Crystal	Symmetry	Theory	Mean atomic volume [Å³ per atom]	experimental value
Cu2RhSe2S	C2/m	r2SCAN meta-GGA	18	-
Zn3SnF8	Cm	r2SCAN meta-GGA	16	-
Na5PuO6	C2/m	r²SCAN+U	13	-
RbBeAs	C2/m	r²SCAN+rVV10	26	-
Cs3LaTm2Te6	C2/m	r²SCAN+rVV10	39	-
La2CoAu	Amm2	r2SCAN meta-GGA	25	-
NaIn2NpCl6	C2/m	r²SCAN+rVV10	29	-
H2SI2	P21/c	r²SCAN+rVV10	26	-
Ba8Rh2N	C2/m	r²SCAN+rVV10	41	-
ScMgCo	I4mm	r2SCAN meta-GGA	18	-
TlNb3VCl11	Pnma	r²SCAN+U	24	volume 23.12 Å³/atom (293 K, diffraction)
Pr2H2I3Br	P3m1	r²SCAN+rVV10	28	-
Co2Pd9Pt	P4/mmm	r2SCAN meta-GGA	15	-
Ni4(PO4)3	I-42d	r²SCAN+U	10	-
Ta5W	Cmmm	r2SCAN meta-GGA	18	-
BiAm3Sn4O14	R-3m	r2SCAN meta-GGA	13	-
La5Sc4Ag4	I4/m	r2SCAN meta-GGA	28	-
Ba5PdAg2	C2/c	r2SCAN meta-GGA	43	-
RhPt2Bi4	C2/m	r2SCAN meta-GGA	24	-
RbIrWO6	Imma	r2SCAN meta-GGA	15	-
Cs2Cu(SeO4)2·4H2O	P21/c	r2SCAN meta-GGA	13	-
ScPd5B	P4/mmm	r2SCAN meta-GGA	14	-
MgRh2Ge	Fm-3m	r2SCAN meta-GGA	14	-
Rb7Au3O2	I4/mmm	r2SCAN meta-GGA	35	-